formula & space group & system & method & remark & result & experiment \\
\hline
NaFeAlF₆ & Imma, No. 74 & - & PBE+U & - & max. atomic spin moment ms 3.790 Bohr magnetons & - \\
Cd4SSeTe2 & Pm & at 1.5 GPa & HSE06@PBE & - & calculated lowest direct bandgap 1.092 eV & - \\
cubic double perovskite MgSr2TeO6 & Fm-3m & - & LAK & - & effective mass of electrons 0.39 m_e & - \\
zinc-blende BP & F-43m & +1.5% uniaxial strain along [111] & GFN1-xTB (tight binding) & without LO-TO splitting & highest optical phonon frequency at Γ 779 cm⁻¹ & unstrained BP (zinc blende, F-43m): highest zone-centre phonon = 794 cm⁻¹ (300 K, Raman scattering) \\
Mg₆ZnS₇ & R3̄m, No. 166 & - & GGA-PBE & - & volume 17.6 Å³/atom & - \\
Ga3YN4 & P3m1 & - & GGA-PBE & - & calculated band gap Eg 1.64 eV & - \\
MgZnGeSb₂ & P6̄m2, No. 187 & at 1.5 GPa & DFT-LDA & - & DOS within ~0.2 eV of EF 0.372 states/eV per atom & - \\
TaVSe₅ & I4mm, No. 107 & - & GGA-PBE & - & magnetic moment 0.13 μB per atom & - \\
Ni3GeSi2 & Pmm2 & +2% biaxial strain in the (001) plane & GGA-PBE & - & DOS within ~0.4 eV of EF 0.314 states/eV per atom; E(ε) − E(0) 8.412 meV atom⁻¹; avg. in-plane stress (+ = tension) 5.330 GPa & - \\
SnPtS₂Te₂ & Cm, No. 8 & - & GGA-PBE & - & volume 28.0 Å³/atom & - \\
ordered In₀.₅Ga₀.₅Sb & P3m1, No. 156 & - & r²SCAN & - & E_f -0.20 eV atom⁻¹ & - \\
GeSi₂O₆ & C2, No. 5 & +4.5% shear strain between [010] and [100] & r²SCAN & - & calculated lowest direct bandgap 5.499 eV & - \\